Simulation summary

When GaP (F-43m) at ambient pressure is measured, the volume is 20.24 Å³/atom (diffraction).
Task: estimate the PBEsol result for zinc-blende GaP (F-43m) (at 8 GPa).
Answer: volume 18.5 Å³ per atom

In the lab, RuAl (Pm-3m) shows a volume of 13.39 Å³/atom (diffraction).
Task: estimate the PBEsol result for B2 ruthenium aluminide.
Answer: volume 13.2 Å³ per atom

In the lab, GeTe (Fm-3m) shows a volume of 27.16 Å³/atom (diffraction).
Task: estimate the MACE-MPA-0 (machine-learned potential) result for rhombohedral germanium monotelluride.
Answer: volume 28.6 Å³ per atom

Measurements on unstrained ReO3 (Pm-3m) find a volume of 13.02 Å³/atom (diffraction).
Q: What does SevenNet-0 (machine-learned potential) give for cubic ReO3 (Pm-3m) (-2% biaxial strain in the (111) plane)?
A: The volume is 13.4 Å³ per atom.

In the lab, unstrained YGa2 (P6/mmm) shows a volume of 21.05 Å³/atom (diffraction).
Q: What does PET-OMAD-S (machine-learned potential) give for YGa2 (P6/mmm) (-2.25% biaxial strain in the (11-20) plane)?
A: The volume is 19.5 Å³ per atom.

Experiment gives Ga3 Ta1 (I4/mmm) a volume of 16.05 Å³/atom (diffraction).
Q: What does LDA give for Ga3 Ta1 (Pm-3m, No. 221)?
A: The volume is 15.3 Å³ per atom.

In experiments on unstrained HfZn2 (Fd-3m), the volume is 16.34 Å³/atom (diffraction).
Task: estimate the revPBE result for C15 HfZn2 (Fd-3m) (+0.8% biaxial strain in the (001) plane).
Answer: volume 17.1 Å³ per atom

Measurements on ZnS (F-43m) at ambient pressure find a volume of 19.84 Å³/atom (diffraction).
Q: What does PET-OMAD-S (machine-learned potential) give for zinc-blende ZnS (F-43m) (at 7.5 GPa)?
A: The volume is 17.7 Å³ per atom.